First-principles data

| formula | space group | case | method | remark | calculated band-gap energy [eV] | experiment |
|---|---|---|---|---|---|---|
| Al$_6$As$_5$P | Cm | (010)-oriented surface, 18.1 Å thin film | PBE | - | 0.99 | - |
| GeSi$_3$ | Pmn2$_1$ | - | GLLB-SC | - | 0.96 | - |
| hcp Cu | P63/mmc | (0001) surface, 10.3 Å film | PBEsol | - | 0.00 | bulk Cu (phase not stated): band gap 0 eV (a metal, no gap) |
| RuNiSi2 | Pmn21 | - | HSE06 | doubtful | 0.45 | - |
| CdHgZn2P2Br2 | Pmm2 | - | LDA | - | 1.20 | - |
| α-Sr2CrO4 | I4/mmm | (001) surface, 12.5 Å film | PBE | - | 0.00 | Sr2CrO4 (I4/mmm): band gap 0.3 eV (film, in-plane optical conductivity) |
| Bi$_2$AuAgK$_4$ | C2/m | - | revPBE | - | 0.73 | - |
| InAl2AsBi2 | Cm | (010) surface, 8.9 Å film | LAK | - | 1.03 | - |
| Cd$_4$S$_3$Te | R$\bar{3}$m | (11$\bar{2}$0)-oriented surface, 9.7 Å thin film | r2SCAN | - | 0.00 | - |
| Bi$_2$Te$_2$Se | R$\bar{3}$m | ultrathin sheet, 3-layer stack | LAK | - | 0.70 | bulk Bi2Te2Se (R-3m): band gap 0.3 eV |
| AlGaIn₂P₄ | P3m1 | (11-20) surface plane, 10.1 Å thick film | HSE06@PBE | - | 2.17 | bulk Al0.25Ga0.25In0.5P (alloy, F-43m): band gap 2.25 eV (disordered alloy, at direct-indirect crossover composition) |
| Cu3TaSeS3 | R3m | - | HSE06 | - | 2.81 | - |
| B2 CsH | - | - | r2SCAN | - | 3.16 | CsH (Fm-3m): band gap 4.4 eV (at zero pressure) |
| Si$_3$C | Pmn2$_1$ | (100)-oriented surface, 8.4 Å thin film | PW91 | - | 0.00 | - |
| beta-GaN | - | - | GW (G₀W₀@PBE) | - | 2.54 | band gap 3.28 eV (zincblende) |
| SiGe | Ama2 | (100) surface, 7.8 Å film, hydrogen-capped | GLLB-SC | - | 1.78 | Si0.5Ge0.5 (alloy, amorphous): optical gap 1.43 eV (film, hydrogenated a-Si,Ge:H, about 50 at.% Ge, magnetron sputtered, Tauc plot) |